Calculated properties

cubic antiperovskite Ca3GeO (Pm-3m), +1% biaxial strain in the (001) plane by PBEsol → atomic volume 20.8 Å³/atom; vs experimental value: unstrained Ca3GeO (Pm-3m): volume = 21.14 Å³/atom (diffraction)
MoSn₂S₄Se₂ (C2/m) by r2SCAN+rVV10 → atomic volume 22.8 Å³/atom
BaAl₄S₇ (C2/c) by MACE-MPA-0 (machine-learned potential) → atomic volume 25.5 Å³/atom; vs experimental value: BaAl4S7 (Pmn21): volume = 22.61 Å³/atom (293 K, diffraction)
Ta₃Zr₂Fe₂ (C2/m), +1.2% (001) biaxial strain by HSE06 → atomic volume 17.6 Å³/atom
Co₂Ag₃Al₃ (P4/mmm), under 5 GPa pressure by MACE-MPA-0 (machine-learned potential) → atomic volume 14.0 Å³/atom
CsRbZn₂SbP (P3̄m1) by PBEsol → atomic volume 30.5 Å³/atom
Ba2SrO3 (C2/m), C2/m order by SevenNet-0 (machine-learned potential) → atomic volume 20.5 Å³/atom
cubic strontium stannate, +1.5% (111) biaxial strain by CHGNet 0.3.0 (machine-learned potential) → atomic volume 14.1 Å³/atom; vs experimental value: unstrained SrSnO3 (Pnma): volume = 13.07 Å³/atom (diffraction)
CsRbReO₄ (I4̄) by LDA → atomic volume 26.3 Å³/atom
GaAlBSb₃ (Cm) by HSE03 → atomic volume 25.1 Å³/atom
TiWAlC (P3̄m1) by PET-OMat-S (machine-learned potential) → atomic volume 13.7 Å³/atom
NiSeBr (C2/m) by r2SCAN+rVV10 → atomic volume 23.8 Å³/atom
SnGeO₃ (R3̄), uniaxial [112̄0] strain of -1% by rev-vdW-DF2 → atomic volume 15.1 Å³/atom
zirconium trisulfide (Cmcm), under 4.5 GPa pressure by rev-vdW-DF2 → atomic volume 19.4 Å³/atom
MgLa₂FeO₆ (R3̄) by PBEsol → atomic volume 11.3 Å³/atom
Be₂Si₂P₃As (C2) by r²SCAN → atomic volume 17.2 Å³/atom